Na2MnSnCl6 in R3, rhombohedral (keeping the Na2MnSnBr6 lattice) was studied in rSCAN, where its maximum spin magnetic moment on a single atom equals 4.543 μ_B.
Within LDA+U, Sr3Mn2O8 in R-3m is found to have a maximum spin magnetic moment on a single atom of 1.746 μ_B.
Within HSE06, CoPtF6 in R-3, rhombohedral ((10-10) plane strained biaxially by +1.6%) is found to have a maximum spin magnetic moment on a single atom of 2.743 μ_B, a strain-induced change in total energy of 1.606 meV per atom and a half-trace of the in-plane stress tensor (compression negative) of 1.226 GPa.
TiNiGe in P-6m2, hexagonal (keeping the TiIrGe lattice) was studied in HSE06 (remark: doubtful), where its maximum spin magnetic moment on a single atom equals 0.504 μ_B.
Within HSE06, NiRhF6 in R-3, rhombohedral (keeping the ZnRhF6 lattice) is found to have a maximum spin magnetic moment on a single atom of 1.813 μ_B.
Within GGA-PBEsol, TiMnRhSn in F-43m, cubic (keeping the TiMnRhGe lattice) is found to have a maximum spin magnetic moment on a single atom of 0.000 μ_B.
MnCr2Se4 in P-1 (-1% biaxial strain in the (001) plane) was studied in SCAN+rVV10, where its maximum spin magnetic moment on a single atom equals 4.189 μ_B.
ZrMn2O6 in P-31m, trigonal (keeping the TiMn2O6 lattice) was studied in PBEsol+U, where its maximum spin magnetic moment on a single atom equals 2.937 μ_B.
CaVZnF6 in P312, trigonal was studied in AM05, where its maximum spin magnetic moment on a single atom equals 2.691 μ_B.
Within GGA-PBEsol, V6CoSe2 in P-62m (on the lattice of Ti6CoSe2) (remark: doubtful: two programs disagree under PBEsol) is found to have a maximum spin magnetic moment on a single atom of 0.261 μ_B.
CsOsF6 in R-3m (on the lattice of FrOsF6) was studied in HSE06, where its maximum spin magnetic moment on a single atom equals 1.730 μ_B.
Rb2MnSnS4 in I-42m, tetragonal was studied in r²SCAN+rVV10, where its maximum spin magnetic moment on a single atom equals 4.442 μ_B.
In experiments on unstrained NiWO4 (P2/c), the ordered moment is 2.25 μB (single crystal, for Ni, single-crystal neutron diffraction). Within PBEsol0, monoclinic nickel(II) tungstate ((001) plane strained biaxially by -2%) (remark: not the ground state) is found to have a maximum spin magnetic moment on a single atom of 1.720 μ_B.
TmBi2O4Br in P4/mmm (+1.5% biaxial strain in the (001) plane) was studied in PBEsol+U+SOC, where its maximum spin magnetic moment on a single atom equals 1.312 μ_B and its magnitude of the largest atomic orbital magnetic moment equals 1.691 μ_B.
FeAuF6 in R-3 (+0.8% biaxial strain in the (10-10) plane) was studied in r²SCAN+rVV10, where its maximum spin magnetic moment on a single atom equals 4.004 μ_B, its strain-induced change in total energy equals 0.359 meV per atom and its half-trace of the in-plane stress tensor (compression negative) equals 0.539 GPa.
NdSeF in Cmme, orthorhombic (keeping the NdTeF lattice) was studied in B1WC, where its maximum spin magnetic moment on a single atom equals 2.868 μ_B.
Within r²SCAN, BaFeTeO6 in P312, trigonal is found to have a maximum spin magnetic moment on a single atom of 3.419 μ_B.
NbPd2Cu in P4/mmm, tetragonal was studied in PBEsol+SOC (remark: doubtful: a missing or small moment may come from starting with too little spin, or none), where its maximum spin magnetic moment on a single atom equals 0.001 μ_B.
CoBi2O6 in P-31m, trigonal (+0.8% [0001] uniaxial strain) was studied in HSE06, where its maximum spin magnetic moment on a single atom equals 2.758 μ_B.
Within PBEsol+SOC, Co2GeS4 in I-42m, tetragonal is found to have a maximum spin magnetic moment on a single atom of 1.098 μ_B and a magnitude of the largest atomic orbital magnetic moment of 0.079 μ_B.
Within r²SCAN+D3(BJ), ZrTiVS6 in Cm (on the lattice of ZrTiSnS6) is found to have a maximum spin magnetic moment on a single atom of 1.109 μ_B.
NdTeF in Cmme was studied in PBEsol+U, where its maximum spin magnetic moment on a single atom equals 2.942 μ_B.
Within r²SCAN+rVV10, CaMnSi2O6 in R-3, rhombohedral (-1% [11-20] uniaxial strain) is found to have a maximum spin magnetic moment on a single atom of 4.418 μ_B, a strain-induced change in total energy of 0.449 meV per atom and an axial stress under uniaxial loading (tensile positive) of -1.146 GPa.
Within r²SCAN+D3(BJ), CdI2-type VI2 in P-3m1 is found to have a maximum spin magnetic moment on a single atom of 2.816 μ_B.
Within B3LYP, KCoO2 in P4/nmm, tetragonal (remark: not the ground state) is found to have a maximum spin magnetic moment on a single atom of 2.873 μ_B.
Ru5Co in P4/mmm, tetragonal was studied in GGA-PBEsol (remark: doubtful), where its maximum spin magnetic moment on a single atom equals 0.518 μ_B and its spin polarisation near the Fermi level equals -0.49 %.
CuCl3 in C2/m, monoclinic (-3.6% [001] uniaxial strain) was studied in optB88-vdW, where its maximum spin magnetic moment on a single atom equals 0.653 μ_B.
CoPt3O6 in Cmmm (at 8 GPa) was studied in r²SCAN (remark: not the ground state), where its maximum spin magnetic moment on a single atom equals 2.652 μ_B.
Within WC, K2FeGeTe4 in I-42m, tetragonal (+1% [001] uniaxial strain) is found to have a maximum spin magnetic moment on a single atom of 3.150 μ_B.
In the lab, FeGaO3 (Pc2_1n, Pna21) shows an ordered moment of 3.9 μB (for Fe, Fe1 site). Within HSE06, gallium ferrite in P6_3/mmc, hexagonal (remark: not the ground state) is found to have a maximum spin magnetic moment on a single atom of 4.237 μ_B.
VBrCl in P3m1, trigonal was studied in r²SCAN+D3(BJ) (remark: not the ground state), where its maximum spin magnetic moment on a single atom equals 2.650 μ_B.
Within HSE06, HfVSi2O7 in C2, monoclinic (at a pressure of 4.5 GPa) is found to have a maximum spin magnetic moment on a single atom of 2.412 μ_B.